Computed values

crystal, space group, functional, remark, result, experiment
GdPtBi, F-43m, r²SCAN, -, "largest site-resolved magnetic moment 7.06 μ_B; magnetization 0.00 T; abs(P(EF)) 0.0 %; lowest energy among non-FM spin configurations, referenced to FM -8 meV per magnetic atom", "ordered moment 7.6 μB (half-Heusler (MgAgAs type), for Gd, 0 K, neutron powder diffraction), saturation moment per atom 2.167 μB (single crystal, in a saturating field, 1.4 K, high-field magnetisation)"
CoSeS, P2₁3, r²SCAN, -, "largest site-resolved magnetic moment 1.08 μ_B; magnetization 0.25 T; abs(P(EF)) 100 %; lowest energy among non-FM spin configurations, referenced to FM 84 meV per magnetic atom", -
Co₂O₃, C2/m, PBE+U, -, "largest site-resolved magnetic moment 2.18 μ_B; magnetization 0.60 T; abs(P(EF)) 64 %; lowest energy among non-FM spin configurations, referenced to FM 7 meV per magnetic atom", -
MgMn(OH)₆, R3, r2SCAN+rVV10, -, "largest site-resolved magnetic moment 2.54 μ_B; magnetization 0.00 T; lowest energy among non-FM spin configurations, referenced to FM -1 meV per magnetic atom", -
Li2MnF6, P42/mnm, GGA-PBE, -, "largest site-resolved magnetic moment 2.39 μ_B; magnetization 0.36 T; lowest energy among non-FM spin configurations, referenced to FM 0.0 meV per magnetic atom", -
CdCl2-type CoCl₂, -, r2SCAN+U, the magnetic order is undecided, "largest site-resolved magnetic moment 2.68 μ_B; magnetization 0.00 T; lowest energy among non-FM spin configurations, referenced to FM 0.0 meV per magnetic atom", "ordered moment 3.1 μB (rhombohedral, for Co, neutron diffraction)"
VFe, P4/nmm, r²SCAN, -, "largest site-resolved magnetic moment 2.54 μ_B; magnetization 0.00 T; abs(P(EF)) 0.0 %; lowest energy among non-FM spin configurations, referenced to FM -6 meV per magnetic atom", "VFe (CuZn type, Pm-3m): saturation moment per atom 0.49 μB (0 K, ordered state); VFe (Pm-3m): ordered moment 0.91 μB (for Fe, ordered alloy, average Fe moment)"
Dy2CoTiO6, P21/c, r²SCAN, 4f moments left out, "largest site-resolved magnetic moment 2.54 μ_B; magnetization 0.00 T; lowest energy among non-FM spin configurations, referenced to FM -10 meV per magnetic atom", -
Lu₇Ni₃, P6₃mc, GGA-PBE, -, "largest site-resolved magnetic moment 0.06 μ_B; magnetization 0.04 T; abs(P(EF)) 28 %; lowest energy among non-FM spin configurations, referenced to FM 1.2 meV per magnetic atom", -
Ca₂FeTiO₆, P2₁/c, GGA-PBE, -, "largest site-resolved magnetic moment 1.56 μ_B; magnetization 0.22 T; abs(P(EF)) 100 %; lowest energy among non-FM spin configurations, referenced to FM 51 meV per magnetic atom", -
SrMn2H6, Fd-3m, r²SCAN, -, "largest site-resolved magnetic moment 2.34 μ_B; magnetization 0.81 T; abs(P(EF)) 16 %; lowest energy among non-FM spin configurations, referenced to FM 90 meV per magnetic atom", -
Y3In, Pm-3m, r²SCAN, -, "largest site-resolved magnetic moment 0.41 μ_B; magnetization 0.18 T; abs(P(EF)) 56 %; lowest energy among non-FM spin configurations, referenced to FM 12 meV per magnetic atom", -
AgF₃, Fd3̄m, r²SCAN, -, "largest site-resolved magnetic moment 0.27 μ_B; magnetization 0.00 T; abs(P(EF)) 0.0 %; lowest energy among non-FM spin configurations, referenced to FM -5 meV per magnetic atom", -
MnSO4, Cmcm, r2SCAN+U, -, "largest site-resolved magnetic moment 4.25 μ_B; magnetization 0.00 T; lowest energy among non-FM spin configurations, referenced to FM -5 meV per magnetic atom", "ordered moment 4.8 μB (orthorhombic, for Mn, 4.2 K)"
Co₂NiB, Pnma, r²SCAN, -, "largest site-resolved magnetic moment 1.56 μ_B; magnetization 1.03 T; abs(P(EF)) 59 %; lowest energy among non-FM spin configurations, referenced to FM 15 meV per magnetic atom", -
K2Cr3Cl2F6, P21/c, r2SCAN+U, -, "largest site-resolved magnetic moment 3.09 μ_B; magnetization 0.00 T; lowest energy among non-FM spin configurations, referenced to FM -13 meV per magnetic atom", -
Ag₂CrO₂, P3̄m1, r²SCAN, -, "largest site-resolved magnetic moment 2.31 μ_B; magnetization 0.50 T; abs(P(EF)) 84 %; lowest energy among non-FM spin configurations, referenced to FM 12 meV per magnetic atom", -
MgCr₂HfN₄, P2/m, HSE06, -, "largest site-resolved magnetic moment 2.45 μ_B; magnetization 0.00 T; lowest energy among non-FM spin configurations, referenced to FM -104 meV per magnetic atom", -
SrCo(TeO₃)₂, P2₁, r2SCAN+U, -, "largest site-resolved magnetic moment 2.58 μ_B; magnetization 0.00 T; lowest energy among non-FM spin configurations, referenced to FM -8.2 meV per magnetic atom", -
Fe₄NiZnB₄, Pmm2, r²SCAN, -, "largest site-resolved magnetic moment 2.16 μ_B; magnetization 0.00 T; abs(P(EF)) 0.0 %; lowest energy among non-FM spin configurations, referenced to FM -9 meV per magnetic atom", -
Mn₅Au₃Ga, Amm2, r²SCAN, -, "largest site-resolved magnetic moment 4.01 μ_B; magnetization 0.00 T; abs(P(EF)) 0.0 %; lowest energy among non-FM spin configurations, referenced to FM -317 meV per magnetic atom", -
LaScSi, I4/mmm, r²SCAN, -, largest site-resolved magnetic moment 0.25 μ_B; abs(P(EF)) 60 %, -
AlMoO₃, P6₃/mmc, r2SCAN+U, -, "largest site-resolved magnetic moment 1.80 μ_B; magnetization 0.00 T; lowest energy among non-FM spin configurations, referenced to FM -77 meV per magnetic atom", -
Ba2MnV2O7, P-421m, r²SCAN, the magnetic order is undecided, "largest site-resolved magnetic moment 3.91 μ_B; magnetization 0.00 T; lowest energy among non-FM spin configurations, referenced to FM -13 meV per magnetic atom", -